Calculated properties

- monoclinic SnSeTe (P2$_{1}$/m): HSE06 calculated bandgap 0.00 eV
- orthorhombic Ag$_{2}$CdGeS$_{2}$Se$_{2}$ (Fmm2): SCAN0 calculated bandgap 1.99 eV
- hexagonal ScNbN$_{2}$(11$\bar{2}$0) (P6$_{3}$/mmc), 4.6 Å thick layer: mBEEF calculated bandgap 0.00 eV
- LaRuZn (P-62m), (10-10) surface, 12.0 Å film: r2SCAN+rVV10+SOC calculated bandgap 0.00 eV
- hexagonal SrAl(10$\bar{1}$0) (P6$_{3}$/mmc), 3.9 Å thick layer: HSE06 calculated bandgap 0.00 eV
- tetragonal PdNiAu$_{6}$ (I4/mmm): PBEsol calculated bandgap 0.00 eV
- tetragonal CuIn$_{2}$AsTe$_{2}$(100) (I$\bar{4}$m2), 8.7 Å thick layer: HSE06 calculated bandgap 0.83 eV
- tetragonal MnSi$_{2}$(001) (I4/mmm), 3.7 Å thick layer: HSE06 calculated bandgap 0.00 eV
- monoclinic Li$_{2}$CdSiTeSe$_{3}$ (Cm): HSE06 calculated bandgap 2.33 eV
- tetragonal WMo$_{6}$(101) (I4/mmm), 9.3 Å thick layer: HISS calculated bandgap 0.00 eV
- Ta2WMo2S10 (Cm), sheet, 1 layer: HISS calculated bandgap 0.00 eV
- trigonal Mn$_{2}$GeI$_{6}$ (P$\bar{3}$1m), 2D sheet, 1 layer thick: HSEsol (remark: not the ground state) calculated bandgap 3.51 eV
- Pd$_{2}$AuIn$_{2}$, (100)-oriented film, film thickness ~11 Å, plane indexed on the ordered lattice, Sb replacing the outermost In atoms: r2SCAN calculated bandgap 0.00 eV
- WPt5Zn4 (P4/mmm), (101) surface, 11.0 Å film: HSE06 calculated bandgap 0.00 eV
- tetragonal WPtAu (P4/nmm): vdW-DF-cx calculated bandgap 0.00 eV
- rhombohedral Ta$_{2}$W$_{2}$O$_{11}$ (R$\bar{3}$m), 2D sheet, 1 layer thick: HSE06+D3(BJ) calculated bandgap 4.41 eV
- NaRuBi2O6 (P21/c): r2SCAN (remark: not the ground state) calculated bandgap 0.28 eV
- orthorhombic HgZnS$_{2}$(010) (Pmc2$_{1}$), 20.7 Å thick layer: HSEsol calculated bandgap 1.75 eV
- FeGeO$_{3}$ clinopyroxene(001) (C2/c), 5.0 Å thick layer: HSE12 calculated bandgap 3.05 eV
- monoclinic Y$_{3}$RhNi(010) (P2$_{1}$/m), 5.9 Å thick layer: HISS calculated bandgap 0.00 eV
- Sc2BiSbTe6 (Pm), sheet, 1 layer: HSE06 calculated bandgap 1.57 eV
- triclinic VO$_{2}$(010) (P$\bar{1}$), 5.0 Å thick layer: HSE06 calculated bandgap 1.86 eV; vs lab value: bulk VO2 (P-1): band gap 0.6 eV (infrared micro-reflectance and micro-ellipsometry)
- monoclinic Hf$_{2}$Sn$_{3}$Se$_{10}$ (C2/m), 2D sheet, 2-layer slab: HSE03 (remark: doubtful) calculated bandgap 0.25 eV
- tetragonal SrIr$_{4}$Ga$_{2}$Ge$_{4}$ (I$\bar{4}$2m): HSE06 calculated bandgap 0.36 eV